DFT results

Formula	Space group	System	Theory	Result	measured
CoAg2Cu3	P3m1	-	MACE-MPA-0 (machine-learned potential)	heat of formation 0.21 eV/atom	-
Ti-Au compound Ti₂Au₃	Cmcm	-	vdW-DF	net magnetization 0.34 μB per atom	-
lithium aluminum diselenide	I4̄2d	-	DFT-LDA	calculated energy gap 2.80 eV	LiAlSe2 (Pna21): band gap 3.6 eV (powder, optical band gap)
cobalt hafnium zirconium sulfide Co₂HfZr₂S₈	C2/m	keeping the Mn₂HfZr₂S₈ lattice	GGA-PBEsol	mean nearest-neighbour (NN) spacing 2.391 angstrom; avg. NN distance at the Co site (5 neighbors) 2.350 angstrom	-
Sr-Au-Ga compound SrAu₂Ga₂	P4/nmm	-	DFT-LDA	electronic density of states near the Fermi level (within about 0.2 eV) 0.433 states/eV per atom	-
BaCaMnCoO₅	I4/mmm	uniaxial [001] strain of -1%	HSE	highest spin magnetic moment among all atomic sites 3.458 Bohr magnetons	-
tin germanide SnGe₅	Cm	pressure: 1.5 GPa	GGA-PBEsol	average volume per atom 24.2 A^3/atom	-
calcium ruthenium bismuth oxide Ca₂RuBiO₆	Fm3̄m	-	HSE	average volume per atom 14.2 A^3/atom	-